Calculated properties

When L12 FePd3 (under biaxial strain of +1.5% in the (110) plane) is calculated with r2SCAN meta-GGA, the volume is 15 Å³/atom.
We ran DFT (PBEsol) on trigonal Al6As3N2P (P3m1) and found that its volume is 18 Å³/atom.
When rhombohedral Cd5SeTe4 (R3m) is calculated with r2SCAN meta-GGA, the volume is 34 Å³/atom.
We ran r2SCAN+D3(BJ) on Zn2SeS (P-4m2) (3 + 3 superlattice) and found that its volume is 21 Å³/atom.
We ran HSEsol on cubic Mo3Ir intermetallic (Pm-3n) (under 7.5 GPa pressure) and found that its volume is 15 Å³/atom.
When triclinic Br2ClLu (P1) is calculated with optB88-vdW, the volume is 32 Å³/atom.
When wurtzite gallium phosphide (P63mc) (under biaxial strain of +1.5% in the (10-10) plane) is calculated with optB88-vdW, the volume is 21 Å³/atom. Experimentally, unstrained GaP (F-43m) has a volume of 20.24 Å³/atom (diffraction).
We ran r2SCAN meta-GGA on ZrRuSb (F-43m) and found that its volume is 21 Å³/atom.
We ran HSE06 hybrid DFT on NiAs-type IrSn (under 3 GPa pressure) and found that its volume is 19 Å³/atom. Experiment gives IrSn (P63/mmc) at ambient pressure a volume of 19.05 Å³/atom (diffraction).
We ran DFT (PBEsol) on tetragonal lithium sodium niobium selenide (Li2NaNbSe4) (I-42m) and found that its volume is 23 Å³/atom.
When cubic silver copper silicide (AgCuSi) (F-43m) is calculated with DFT-LDA, the volume is 15 Å³/atom.
When monoclinic Zr2CoNi intermetallic (P21/m) (under 12 GPa pressure) is calculated with HISS, the volume is 15 Å³/atom.
We ran r2SCAN meta-GGA on tetragonal Br2CsF2Rb (I4mm) (under 4 GPa pressure) and found that its volume is 25 Å³/atom.
We ran MACE-MPA-0 (machine-learned potential) on monoclinic magnesium lanthanum tantalum oxide (Mg2LaTaO6) (C2/m) and found that its volume is 14 Å³/atom.
We ran MEAM (force field) on B19 VPt (Pmma) (+0.8% uniaxial strain along [010]) and found that its volume is 14 Å³/atom. In the lab, unstrained VPt (P4/mmm) shows a volume of 14.08 Å³/atom (diffraction).
When La2Co8AlGa (Immm) is calculated with DFT (PBEsol), the volume is 14 Å³/atom.
When tetragonal hafnium zirconium germanide (HfZrGe) (P4/nmm) is calculated with MACE-MPA-0 (machine-learned potential), the volume is 20 Å³/atom.
When beta-CsH3Si is calculated with DFT (PBEsol), the volume is 20 Å³/atom.
When Ag3BiS2Te2 (C2) is calculated with DFT (PBEsol), the volume is 28 Å³/atom.
We ran SevenNet-0+D3(BJ) (machine-learned potential) on orthorhombic copper metasilicate (Pmma) (remark: not the ground state) and found that its volume is 11 Å³/atom. Measurements on CuSiO3 (R-3) find a volume of 15.50 Å³/atom (diffraction).
When trigonal LuO6SbTi (P312) is calculated with DFT (PBEsol), the volume is 12 Å³/atom.
We ran HSE06 hybrid DFT on tetragonal cesium calcium antimonide (CsCaSb) (P4/nmm) and found that its volume is 44 Å³/atom.
We ran GFN1-xTB (tight binding) on tetragonal Al2AsP (P-4m2) (under 2 GPa pressure) and found that its volume is 21 Å³/atom.
We ran r2SCAN meta-GGA on monoclinic Al5As2P3 (C2) and found that its volume is 21 Å³/atom.